Simulation summary

With r2SCAN+D3(BJ)-ATM, we obtain for CuAlO2 (copper aluminum dioxide) (P3m1) an atomic volume of 10.9 Å3/atom. Experiment gives CuAlO2 (R-3m) a volume of 10.04 Å³/atom (diffraction).
With r2SCAN meta-GGA, we obtain for a sheet of ordered SnS0.5Se1.5 (remark: doubtful) an ionisation energy of 6.37 eV.
With r2SCAN+rVV10, we obtain for MgSnO2 (P4mm) (pressurized to 2 GPa) (remark: without LO-TO splitting) a maximum zone-center phonon frequency (no LO-TO splitting) of 626 cm-1.
With PBE+D3(BJ), we obtain for ZnO (P63/mmc) an E − E_WZ of 269.7 meV per atom.
Calculations on ordered Ti0.75Zr0.25O2 (Amm2) with GGA-PBE yield a D_calc of 3.969 g/cm3, a mean nearest-neighbour distance of 1.897 Å, a lattice parameter along the a axis of 3.799 Å, a length of lattice vector b of 6.223 Å, a unit-cell parameter c of 12.84 Å and an average distance from the Ti site to its 4 nearest neighbors of 1.913 Å.
With r2SCAN meta-GGA, we obtain for YSc2AlN4 (R-3m) a m_h* (harmonic average over directions) of 0.417 m₀, an arithmetic mean of the Voigt and Reuss shear moduli of 133.0 GPa, a VRH Young's modulus of 328.4 GPa, an elastic constant C11 of 385.9 GPa and an elastic constant C12 of 132.3 GPa.
With DFT-LDA, we obtain for W2MoReS8 (P-6m2) (+4.5% shear strain between [1-100] and [0001]) a net spin moment of 0.00 μB/atom.
With r2SCAN meta-GGA, we obtain for ordered Cd0.5Zn0.5Se0.5S0.5 (Pmm2) (-3% isotropic strain within the (001) plane) an elastic strain energy of 9.096 meV per atom and a mean in-plane stress (negative in compression) of -2.096 GPa.
With MACE-MPA-0 (machine-learned potential), we obtain for ordered In0.75Ga0.25Te (I422) (+2% isotropic strain within the (001) plane) an atomic volume of 33.5 Å3/atom.
With r2SCAN meta-GGA, we obtain for SrSi2 (P4132) (+2.25% biaxial strain in the (001) plane) a wavenumber of the lowest-lying optical phonon at the Brillouin zone centre (negative if imaginary) of 64.04 cm-1.
With GGA-PBE, we obtain for MgSiAs2 (magnesium silicon arsenide) (Pna21) an atomic volume of 24.5 Å3/atom.
Calculations on a sheet of C (+2% uniaxial strain in its plane, at right angles to a shortest lattice vector, other dimensions held) with GFN1-xTB (tight binding) yield an elastic strain energy of 11.85 meV per atom and a uniaxial stress (tension positive) of 7.137 N/m.